Q: What does r2SCAN give for Ba₂CaO₃(10-12) surface [P-3m1]?
A: The specific surface energy is 0.39 J/m2.

Q: What does RPBE give for CaYPt₄Si₄ [P4mm]?
A: The DFT-RPBE adsorption energy E_ads of H is -0.29 eV.

Q: What does r2SCAN give for the neutral O vacancy (VO) in Ni₃Ga₂TiO₈ [R-3m]?
A: The vacancy-induced Δμ_tot is 0.00 μB.

Task: estimate the r2SCAN result for the (112) surface of Cs3IO5 [P4/nmm].
Answer: specific surface energy 0.30 J/m2

Task: estimate the HSE06 result for PbBi₄S₇ [Cm].
Answer: calculated band gap 1.49 eV

Task: estimate the r2SCAN result for ZrTe₄(101) surface [I4₁/a].
Answer: specific surface energy 0.17 J/m2

Task: estimate the r2SCAN result for MoRh₂(013) surface [Pnma].
Answer: work function Φ 4.55 eV

Q: What does r2SCAN give for Ca3(BO3)P [P63/mmc]?
A: The net magnetic moment μ is 0.00 Bohr magnetons per atom.

Q: What does HSE06 give for InSiS₃ [P-31m]?
A: The HSE06 hole complexity factor is 5.3, the smallest eigenvalue of the HSE06 hole effective mass tensor is 0.63 m0, the m_h* in the heaviest direction (HSE06) is 2.32 m0, the min[E_VB1(k) − E_VB2(k)] for the top two valence bands near the VBM (HSE06) is 0.30 eV, the assured p-type complexity factor at the HSE06 level is 5.3 and the assured HSE06 hole DOS effective mass is 3.71 m0.

Task: estimate the r2SCAN+rVV10 result for ZnIn₂Se₄ [I-4].
Answer: mean atomic volume 26.8 Å3/atom
In the lab, it shows a volume of 26.60 Å³/atom (diffraction).

Task: estimate the r2SCAN result for Mn₆Fe₇(10-14) surface [R-3m].
Answer: specific surface energy 2.17 J/m2

Task: estimate the r2SCAN result for Cd₃₂S₃₂F [P-43m] (non-spin-polarized).
Answer: mean atomic volume 20.2 Å3/atom

Task: estimate the r2SCAN result for BaGaGe(10-14) surface [P6₃/mmc].
Answer: work function Φ 3.11 eV

Q: What does r2SCAN give for Ti₈C₄N [R-3m] (remark: −3.23 eV on another face)?
A: The E_ads(F) from r2SCAN is -2.809 eV.

Task: estimate the r2SCAN result for Y2PtZn [P21/m].
Answer: ΔH_f -0.88 eV/atom

Task: estimate the r2SCAN result for CaNi₂Ge₂ [I4/mmm].
Answer: crystallographic density D_x 6.15 g/cm^3, energy relative to competing phases -43 meV atom⁻¹, cohesive energy of the solid 4.39 eV/atom and Fermi-level density of states 0.59 per eV per atom

Q: What does r2SCAN give for TmAuAl₂ [Cmcm]?
A: The elastic shear modulus is 65 GPa and the Young modulus is 162 GPa.

Q: What does HSE06 give for In3AlO6 [Ia-3]?
A: The calculated band gap is 3.09 eV.

Q: What does r2SCAN give for SrCuGe₃ [Cmmm]?
A: The ΔH_f is -0.31 eV/atom.

Q: What does r2SCAN give for Ti₄FeNi [F-43m]?
A: The ΔH_f is -0.21 eV/atom.

Q: What does r2SCAN+rVV10 give for Sr₂VN₃ [C2/c]?
A: The mean atomic volume is 15.8 Å3/atom.

Task: estimate the LDA result for Nb₃N(120) surface [Pnma].
Answer: specific surface energy 2.95 J/m2

Q: What does HSE06+D3 give for Bi2Te3 [R-3m]?
A: The mean atomic volume is 32.4 Å3/atom.
Measurements on it find a volume of 33.87 Å³/atom (diffraction).

Task: estimate the r2SCAN result for MnFeGa [Pnma].
Answer: elastic shear modulus 70 GPa and Young modulus 178 GPa

Task: estimate the r2SCAN+rVV10 result for ordered Bi₂Te₁.₅S₁.₅ [R-3m].
Answer: elastic shear modulus 19 GPa and Young modulus 48 GPa

Task: estimate the the study of adsorption in HSE06 (starting from r2SCAN+rVV10's structures) result for LiTeBr₄(101) surface [P-1] (slab: large).
Answer: adsorption energy E_ads of CO calculated with the HSE06 hybrid functional -0.21 eV

Q: What does r2SCAN+rVV10 give for CuHg₂AlS₄(101) surface [I-4] (remark: may be polar)?
A: The specific surface energy is 0.63 J/m2.

Q: What does r2SCAN give for BaSm₂PtO₅ [P4/mbm]?
A: The crystallographic density D_x is 8.96 g/cm^3 and the energy relative to competing phases is -33 meV atom⁻¹.

Q: What does HSE06 give for AlSiCN [Pmc2₁]?
A: The calculated minimum direct band gap is 3.14 eV.

Task: estimate the RPBE result for MgTi₃N₄(201) surface [Cmmm] (remark: on (201), O next to Mg, H to N).
Answer: RPBE dissociative adsorption energy of H₂O (adjacent fragments) -0.15 eV

Task: estimate the r2SCAN result for Er₃HfN₄ [Cmmm] (remark: 4f moments left out).
Answer: net magnetic moment μ 0.00 Bohr magnetons per atom

Q: What does r2SCAN give for U₂Al₃Si [R-3m]?
A: The energy of the lowest non-ferromagnetic order relative to the ferromagnetic state is -92.7 meV per magnetic atom.